Computed values

* cubic V2Nb (Fd-3m): r2SCAN+rVV10, from the Fermi surface mean intraband plasma frequency 3.27 eV
* Cu2Ag2Sn (P21/m): r2SCAN+rVV10, from the Fermi surface mean intraband plasma frequency 7.12 eV
* tetragonal Ca2GeN2 (P42/mbc): r2SCAN, from the Fermi surface mean intraband plasma frequency 0.77 eV
* rhombohedral Ta2O3F3 (R-3m): r2SCAN, from the Fermi surface mean intraband plasma frequency 3.51 eV
* LiTe3 (Im-3m): r2SCAN+rVV10, from the Fermi surface mean intraband plasma frequency 7.12 eV
* orthorhombic BiBa3N4 (Immm): r2SCAN, from the Fermi surface mean intraband plasma frequency 2.05 eV
* cubic Rh2S (Fm-3m): r2SCAN, from the Fermi surface mean intraband plasma frequency 3.25 eV
* BaCaNb2O6 (R32): r2SCAN, from the Fermi surface mean intraband plasma frequency 4.54 eV
* W6Mo4Tc3Al (P4/mmm): PBEsol, from the Fermi surface mean intraband plasma frequency 4.03 eV
* cubic TaHfBa2O6 (Fm-3m): r2SCAN, from the Fermi surface mean intraband plasma frequency 3.59 eV
* orthorhombic Ni3Pa2Pr (Cmcm): r2SCAN, from the Fermi surface mean intraband plasma frequency 2.90 eV
* hexagonal Ni3Pa (P63/mmc): r2SCAN, from the Fermi surface mean intraband plasma frequency 3.61 eV
* Ti6Ni16Si7 (Fm-3m): r2SCAN, from the Fermi surface mean intraband plasma frequency 1.87 eV
* hexagonal Sn3V2Ti3 (P63/mcm): r2SCAN, from the Fermi surface mean intraband plasma frequency 1.64 eV
* monoclinic AlCa2GeO6 (P21/c): r2SCAN+rVV10, from the Fermi surface mean intraband plasma frequency 2.03 eV
* monoclinic Sc3SeS3 (Cm): r2SCAN, from the Fermi surface mean intraband plasma frequency 2.10 eV
* SnI3 (R-3c): r2SCAN+rVV10, from the Fermi surface mean intraband plasma frequency 1.70 eV
* Cu5Zn3Al3 (P3m1): r2SCAN, from the Fermi surface mean intraband plasma frequency 6.89 eV
* rocksalt tantalum carbide (Fm-3m): r2SCAN, from the Fermi surface mean intraband plasma frequency 8.48 eV; vs experiment: plasma energy 7.9 eV (fit to optical phase data)
* trigonal Ga2ZnPt2 (P-3m1): r2SCAN, from the Fermi surface mean intraband plasma frequency 6.64 eV
* Y3Se4 (Cmmm): r2SCAN+rVV10, from the Fermi surface mean intraband plasma frequency 3.64 eV
* rhombohedral Hf2Te3 (R-3): r2SCAN+rVV10, from the Fermi surface mean intraband plasma frequency 2.70 eV
* monoclinic Y2LaC6 (C2/m): r2SCAN, from the Fermi surface mean intraband plasma frequency 6.01 eV
* Nb7O12F9 (R-3): r2SCAN, from the Fermi surface mean intraband plasma frequency 1.03 eV
* monoclinic Zr4Hf2KAs3Te6 (Cm): r2SCAN, from the Fermi surface mean intraband plasma frequency 3.09 eV
* cubic ordered Mg0.25Hg0.75 (Pm-3m): r2SCAN, from the Fermi surface mean intraband plasma frequency 8.08 eV
* TaVN (P4/nmm): r2SCAN, from the Fermi surface mean intraband plasma frequency 5.15 eV
* tetragonal CdAu6Y2 (I4/mmm): r2SCAN, from the Fermi surface mean intraband plasma frequency 5.22 eV
* rhombohedral In2Ta2CS2 (R-3m): r2SCAN, from the Fermi surface mean intraband plasma frequency 5.84 eV
* Cs6Ba2Pd (P-3m1): r2SCAN+rVV10, from the Fermi surface mean intraband plasma frequency 2.33 eV
* cubic KSb2O4 (Fd-3m): r2SCAN+rVV10, from the Fermi surface mean intraband plasma frequency 0.50 eV
* tetragonal Ga4Au4Cs (I4/m): r2SCAN, from the Fermi surface mean intraband plasma frequency 3.54 eV